Simulation summary

compound  space group  system  theory  result  experiment
LaPtPb2Si  I4mm  -1.2% uniaxial strain along [110]  r2SCAN  unit-cell parameter a 4.766 Å; length of lattice vector c 10.86 Å; density 10.46 g/cc; avg. NN distance rNN 2.717 Å; distance from lead to the closest atom in its first coordination shell 2.795 Å; largest Pb–ligand distance in the first coordination shell 2.926 Å  -
Zn2Al  C2/c  -  r2SCAN  calculated E_gap 0.0 eV  -
monoclinic BaBiO3  C2/m, no. 12  -  r2SCAN  V/N 17 Å³/atom  volume 16.51 Å³/atom (diffraction)
HfZrCN  P4mm  -  r2SCAN  density 9.993 g/cc; avg. NN distance rNN 2.264 Å; unit-cell parameter a 3.258 Å; length of lattice vector c 9.261 Å; mean Hf-site bond distance (CN = 6) 2.298 Å  -